Simulation summary

| formula | space group | case | observed | functional | net moment [μB/atom] |
|---|---|---|---|---|---|
| TaCrN2 | P3m1 | spins ferromagnetic | - | DFT (PBEsol) | 0.32 |
| lead titanium vanadium oxide (Pb2TiVO6) | P4/mmm | - | - | LDA+U | 0.10 |
| vanadium tin platinum selenide (VSnPtSe6) | P3m1 | [11-20] axis strained by +1.5%, remaining dimensions unchanged | - | rev-vdW-DF2 | 0.14 |
| CoMnFeO4 | C2/c | - | - | PBE+U | 0.86 |
| Pt1 S2 Se2 V1 | C2/m | +1% [001] uniaxial strain | - | r2SCAN+rVV10 | 0.21 |
| manganese platinum oxide (Mn3PtO) | P-4m2 | - | - | DFT (PBEsol) | 0.00 |
| Ag2 F6 Mn2 O1 | Fd-3m | - | - | DFT (r2SCAN) | 0.84 |
| manganese gallium germanide (MnGaGe) | P4/nmm | -0.5% (100) biaxial strain | unstrained MnGaGe (P4/nmm): saturation moment per atom 0.5533 μB (4.2 K, saturation magnetization) | DFT (PBE) | 0.60 |